Experimentally, LaH2 (Fm-3m) has a bulk modulus of 66.7 GPa (at room temperature, by high-pressure x-ray diffraction). Within PET-MAD-S 1.6 (machine-learned potential), fluorite-type LaH2 is found to have a bulk modulus of 50 GPa.
Na2BiPO6 [R-3] was studied in MACE-MPA-0 (machine-learned potential), where its bulk modulus equals 76 GPa.